DFT results

With rev-vdW-DF2, we obtain for Nb₆SnIr [Pm3̄, #200] a volume of 18.0 Å³ per atom.

Calculations on SiGe2P3 [P-1] with rVV10 yield a volume of 22.1 Å³ per atom.

With PBEsol, we obtain for Ta3ZrW2 [P4/mmm] a volume of 17.6 Å³ per atom.

With PBEsol, we obtain for Ta₃VC₂ [Pm, #6] a volume of 12.9 Å³ per atom.

Calculations on lead monoselenide [P6₃/mmc, #194] with r2SCAN yield a volume of 29.9 Å³ per atom. Experimentally, PbSe (Fm-3m) has a volume of 28.45 Å³/atom (120 K, diffraction).

Calculations on HgZn₄S₂Se₃ [R3m, #160] with SG4 yield a volume of 22.3 Å³ per atom.

Calculations on WNi₃ [Pm3̄n, #223] with PET-OMAD-S (machine-learned potential) yield a volume of 11.7 Å³ per atom.

With PBEsol, we obtain for hcp Ru [P63/mmc] (-3% uniaxial strain along [11-20]) a volume of 13.1 Å³ per atom. As measured, unstrained Ru (P63/mmc) has a volume of 13.55 Å³/atom (diffraction).

With PBEsol, we obtain for AlBAs2 [P-4m2] (-0.8% uniaxial strain along [001]) a volume of 18.0 Å³ per atom.

With rev-vdW-DF2, we obtain for Ge₃S₄Se₂ [C2/m, #12] a volume of 21.3 Å³ per atom.

With PET-OMAD-S (machine-learned potential), we obtain for Ta₂Zr₂CN [P3m1, #156] a volume of 14.7 Å³ per atom.

With HISS+SOC, we obtain for Fr₄ZnSb₂ [R3̄m, #166] a volume of 55.2 Å³ per atom.

With PBEsol, we obtain for Li2SnGeSe3S [Cm] (-1.6% biaxial strain in the (100) plane) a volume of 22.6 Å³ per atom.

Calculations on Mg₂La₃Zn [Cmmm, #65] with PET-OMat-S (machine-learned potential) yield a volume of 29.5 Å³ per atom.

Calculations on PtPd2 [P-3m1] with SevenNet-0 (machine-learned potential) yield a volume of 15.6 Å³ per atom.

With PBEsol, we obtain for NbRuB [P6̄2m, #189] a volume of 12.0 Å³ per atom.

With PBEsol, we obtain for HfTi₂Ga [Pmmm, #47] a volume of 17.0 Å³ per atom.

With r2SCAN, we obtain for ZrMoSi₆ [P4/mmm, #123] a volume of 14.7 Å³ per atom.

Calculations on Cu4TiTe4 [I-42m] with PET-OMAD-S (machine-learned potential) yield a volume of 23.2 Å³ per atom.

With WC, we obtain for alpha-GeTe [R3m] (+2% uniaxial strain along [11-20]) a volume of 26.4 Å³ per atom. Measurements on unstrained GeTe (Fm-3m) find a volume of 27.16 Å³/atom (diffraction).

Calculations on ScGe2TaO6 [Amm2] with PBEsol yield a volume of 13.2 Å³ per atom.

Calculations on La₃Bi₂S [Immm, #71] with PBEsol yield a volume of 31.6 Å³ per atom.

With r2SCAN, we obtain for BaMgGe [P4/nmm, #129] a volume of 28.7 Å³ per atom. Experimentally, BaMgGe (P4/nmm) has a volume of 28.42 Å³/atom (diffraction).

Calculations on SrCu₃Ag₂ [Imm2, #44] with WC yield a volume of 17.4 Å³ per atom.